We ran HSE06+D3(BJ) on C17H22B10 [P-1, #2] (at a pressure of 0.5 GPa) (remark: doubtful: the cell isn't fully relaxed) and found that its computed band gap is 2.66 eV. When Pb2SnTiO6 [P4/mmm] is calculated with rSCAN, the computed smallest direct gap is 2.167 eV. When Ge2N2O [Imm2] (+2% biaxial strain in the (100) plane) is calculated with DFT-LDA, the mean electron mass is 0.36 m_e. When Pb3CdSe4 [R-3m, #166] is calculated with DFT (PBEsol), the lattice constant a is 4.235 Å, the lattice constant c is 41.33 Å, the density is 8.147 g/cm³ and the mean distance to the nearest neighbour is 2.966 Å. We ran GW (G0W0@r2SCAN) on Sc3AlO6 [R3] and found that its computed band gap is 6.87 eV. When LiGaSnSe4 [Aem2] is calculated with hybrid DFT (HSE06), the energy of formation is -0.71 eV/atom. We ran DFT (PBEsol) on AlGaSSe2 [Cm, #8] (Cm atomic arrangement with 57% mixed pairs) and found that its energy of formation is -0.73 eV/atom. When LuScCu2O2Se2 [P4mm, #99] is calculated with SevenNet-0+D3(BJ) (machine-learned potential) (remark: without LO-TO splitting), the top optical phonon is 533 cm-1. When Pb3Ni2S5 [Cmmm, #65] is calculated with r2SCAN+rVV10, the density of states within about 0.2 eV of the Fermi level is 0.550 states/eV per atom. We ran DD-r2SCANH on AlGaO3 [C2/c] (+1.6% biaxial strain in the (001) plane) and found that its computed band gap is 6.16 eV. In experiments on AlGaO3 (alloy, R-3c), the band gap is 6.45 eV (film, XPS energy-loss onset). We ran PET-OMAD-S (machine-learned potential) on TaNbC2 [P-6m2] (remark: without LO-TO splitting) and found that its top optical phonon is 737 cm-1. We ran DFT (r2SCAN) on Ga3BN3P [Cm, #8] (at a pressure of 3 GPa) and found that its density of states within about 0.2 eV of the Fermi level is 0.018 states/eV per atom. When LiNbO3-type magnesium metatitanate [R3c, #161] ((0001) biaxial strain, ε = -1%) is calculated with hybrid DFT (HSE06), the strain normal to the (0001) plane is 0.691 %. When La2Au6Zn [P-3m1, #164] is calculated with r2SCAN+rVV10+SOC, the energy of formation is -0.65 eV/atom. We ran SG4 on MgLa2SnO6 [R-3, #148] and found that its volume is 12.7 Å³/atom. When Ga4NP2As [P3m1, #156] (P3m1 atomic arrangement with 30% mixed pairs) is calculated with PET-OMAD-S (machine-learned potential), the energy relative to the P3m1 order with 20% unlike pairs is -3.177 meV/atom. When YLuN2 [P-3m1, #164] (at a pressure of 16 GPa) is calculated with hybrid DFT (HSE06), the onset of strong absorption (10 per μm) is 1.546 eV, the reflectance at 589 nm is 29.11 %, the refractive index at 589 nm is 2.951, the refractive index at 193 nm is 2.349 and the extinction coefficient at 193 nm is 0.806. We ran DFT (PBEsol) on NiO [Cmce] (on the lattice of CuO) and found that its density of states within about 0.4 eV of the Fermi level is 1.109 states/eV per atom, its spin polarisation near the Fermi level is -41.60 % and its largest spin moment on one atom is 1.062 μB. Experimentally, unstrained NiO (NaCl type) has an ordered moment of 1.8 μB (for Ni, low temperature, neutron diffraction). We ran DFT (PBEsol) on U3O8 [P-31m] and found that its largest spin moment on one atom is 0.762 μB and its energy relative to the Cmmm structure is 200.2 meV/atom. We ran hybrid DFT (HSE06) on Sn2HgZnS4 [Cm, #8] and found that its computed band gap is 1.13 eV. When orthorhombic cesium lead tribromide ((010) biaxial strain, ε = -0.5%) is calculated with DFT (PBEsol), the volume is 36.5 Å³/atom. Measurements on unstrained CsPbBr3 (Pnma) find a volume of 39.66 Å³/atom (293 K, diffraction). When ZrRuCoGa [F-43m, #216] is calculated with hybrid DFT (HSE06) (remark: doubtful), the computed smallest direct gap is 0.337 eV. When SrHgS2O8 [R-3] is calculated with hybrid DFT (HSE06), the mean electron mass is 0.86 m_e. We ran BEEF-vdW on Mn2Pd8Ga [C2/m] (remark: not the ground state) and found that its density of states within about 0.4 eV of the Fermi level is 0.607 states/eV per atom, its spin polarisation near the Fermi level is 2.28 % and its largest spin moment on one atom is 3.899 μB.